DFT results

crystal & symmetry & system & experimental value & theory & remark & result \\
\hline
Ca6SO2Cl6 & #162 & - & - & r2SCAN+D3(BJ)-ATM & - & harmonic average of the effective mass of holes over crystal directions 1.433 m_e \\
ZnNi9As2 & #123 & - & - & PBEsol & - & density of electronic states g(E) within roughly 0.4 eV on either side of the Fermi level 0.845 states/eV per atom; Hill shear modulus 84.41 GPa; Hill-averaged Young's modulus 223.2 GPa; c11 292.9 GPa; c12 167.4 GPa; c13 169.6 GPa \\
PdPtIrSi3 & #99 & - & - & MACE-MPA-0 (machine-learned potential) & doubtful: it relaxed to a cell whose proportions differ from the given one's by over 8%; without LO-TO splitting & highest Γ-point phonon frequency 327 cm^-1 \\
ZrBa2GeO6 & #123 & - & - & SevenNet-0 (machine-learned potential) & - & incompressibility 153 GPa \\
Ga6ZrMg & #12 & P4/mmm atomic arrangement & - & r2SCAN & - & density of electronic states g(E) within roughly 0.4 eV on either side of the Fermi level 0.368 states/eV per atom \\
UMgBa2O6 & #225 & (111) in-plane biaxial strain of +1% & - & HSE06 & - & calculated bandgap 3.92 eV \\
V3ZrHf2N6 & #189 & - & - & PBEsol & - & density of electronic states g(E) within roughly 0.4 eV on either side of the Fermi level 0.509 states/eV per atom \\
Sc2Sr2O5 & #123 & uniaxial strain ε = -3% along [100] & - & LDA & doubtful & harmonic average of the effective mass of holes over crystal directions 1.164 m_e \\
BiPd2Cu6Sb & #187 & in the Cu6In2BiSb lattice & - & PBEsol+DMFT & - & largest paramagnetic-state d-shell local moment at long times 0.016 μB; max. instantaneous d moment 0.593 μB; m*/m_band 1.009 \\
PdCaP & #194 & (10-10) in-plane biaxial strain of +1% & - & SCAN & - & density of electronic states g(E) within roughly 0.2 eV on either side of the Fermi level 0.557 states/eV per atom \\
AlGeTaO6 & #102 & - & - & r2SCAN & - & lattice parameter along the a axis 4.521 angstrom; c-axis length 8.792 angstrom; mass density 6.958 g cm⁻³; average distance from each atom to its closest neighbor 1.905 angstrom \\
body-centered tetragonal niobium dioxide & #88 & - & - & r2SCAN & - & lowest q = 0 optical phonon frequency ν_opt (minus sign if imaginary) 72.18 cm^-1 \\
Hg2ZnSe2Te & I-4m2 & - & - & PBEsol & - & heat of formation -0.30 eV/atom \\
Ga2LaAg3O6 & #12 & +2% [100] uniaxial strain, lateral dimensions fixed & - & r2SCANh+SOC & - & calculated bandgap 2.08 eV \\
Hf2CaBaO6 & #38 & - & - & PBE0 & - & calculated bandgap 6.02 eV \\
AuSn & #166 & - & - & PET-OMat-S (machine-learned potential) & - & energy relative to the P63/mmc phase 55.66 meV per atom \\
NiPt3Fe4 & #12 & - & - & PET-OMat-S (machine-learned potential) & - & heat of formation -0.20 eV/atom \\
InSc3N4 & Imm2 & - & - & PET-MAD-S 1.6 (machine-learned potential) & - & heat of formation -1.58 eV/atom \\
Cr2Mn2NbTa & #44 & - & - & r2SCAN & doubtful & cell volume per atom 13.7 Å³ per atom \\
Ti2RhAl3 & Cmmm & - & - & MACE-MPA-0 (machine-learned potential) & - & cell volume per atom 15.2 Å³ per atom \\
Ga4NP2As & P3m1 & at 7.5 GPa & - & r2SCAN & - & lattice parameter along the a axis 3.643 angstrom; c-axis length 12.04 angstrom; mass density 5.157 g cm⁻³; average distance from each atom to its closest neighbor 2.172 angstrom \\
epsilon1-copper germanide & #59 & (001) in-plane biaxial strain of -1% & - & r2SCAN & - & maximum first-shell Cu–neighbour separation r_max 2.687 angstrom; strain perpendicular to the (001) plane 1.225 % \\
ruthenium(VIII) oxide (RuO4) & #15 & - & - & BEEF-vdW & - & cell volume per atom 18.1 Å³ per atom \\
B3 aluminum arsenide & - & (001) in-plane biaxial strain of -3% & unstrained AlAs (F-43m): density 3.7 g/cm³ & PBEsol & - & mass density 3.811 g cm⁻³; average distance from each atom to its closest neighbor 2.436 angstrom; shortest As–X distance (X in the first shell) 2.436 angstrom; maximum first-shell As–neighbour separation r_max 2.436 angstrom; strain perpendicular to the (001) plane 2.933 % \\
Ca2Sr2Sb2Se & #139 & at a pressure of 1 GPa & - & r2SCAN & - & calculated bandgap 1.08 eV \\
LiBaOH & P4/nmm & - & - & HLE16 & - & average ε∞ 3.591; isotropically averaged refractive index n(λ → ∞) 1.895; linear birefringence (e-ray index minus o-ray index) -0.014 \\
Al2Ti & #65 & - & a = 3.959, b = 12.094 Å (diffraction, on the paper's own axes); Al2Ti (I41/amd): density 3.512 g/cm³ (X-ray density) & r2SCAN & - & lattice parameter along the a axis 3.914 angstrom; unit-cell parameter b 12.08 angstrom; c-axis length 3.990 angstrom; mass density 3.587 g cm⁻³; average distance from each atom to its closest neighbor 2.720 angstrom; shortest Ti–X distance (X in the first shell) 2.720 angstrom \\
Ga5Te6 & #12 & - & - & LDA & - & heat of formation -0.22 eV/atom \\
Ni3Pd3Fe2 & #6 & +1.5% equibiaxial strain in (001), other strain components zero & - & EAM (force field) & - & strain energy 6.007 meV per atom; mean in-plane stress (negative in compression) 4.861 GPa \\
In2Ca3O6 & #139 & - & - & r2SCAN-L & - & calculated direct gap Eg,dir 2.129 eV \\
MnPdRhFe & #119 & at a pressure of 6 GPa & - & LDA (VWN) & - & density of electronic states g(E) within roughly 0.2 eV on either side of the Fermi level 0.896 states/eV per atom; Fermi-surface average of vF 2.741 10⁵ m/s; maximum spin magnetic moment on a single atom 2.966 μB \\
silver(I) selenide (Ag2Se) & #224 & - & Ag2Se (P212121): Debye temperature 141 K (298 K) & SOGGA11 & - & ν_VRH 0.357; longitudinal sound velocity vl (polycrystalline) 2.685 km/s; transverse sound velocity vt of the polycrystalline aggregate 1.266 km/s; θD^el 127.4 K \\